tetragonal lithium hexafluorozirconate (space group P4₂/mnm, no. 136) | r2SCAN | volume 11.5 Å³/atom [experimental value: Li2ZrF6 (P-31m): volume 11.12 Å³/atom (diffraction)]